r²SCAN with spin-orbit coupling predicts that In2RaSb2 (No. 187) has an E_inv (r2SCAN, negative for inverted bands) of -0.41 eV.
PBEsol with the coupling to phonons gives HgCd (P4/mmm) a γ of 2.80 mJ/(mol K²).
HSE06 predicts that Ca2SnS3 (P21/c) has a volume of 24.0 Å^3/atom.
r2SCAN gives Ni2La2I (No. 2) a mass density of 6.56 g/cm3, a cohesive energy per atom of 4.47 eV/atom and a density of states at the Fermi level of 0.613 per eV per atom.
DD-r²SCANH with spin-orbit coupling predicts that AgYS2 (No. 109) has a lowest direct band-to-band transition energy minus band gap in DD-r2SCANH of 1.37 eV.
r2SCAN predicts that Sr2NaAs2H (No. 156) has a net magnetic moment μ of 0.00 Bohr magnetons per atom.
r2SCAN predicts that Ga2Zn2Te5 (No. 44) has a formation energy from the elements of -0.46 eV/atom.
In experiments on NaBa2ReO6 (Fm-3m), the volume is 14.18 Å³/atom (diffraction). r2SCAN predicts that NaBa2ReO6 (Fm-3m) has a volume of 14.3 Å^3/atom.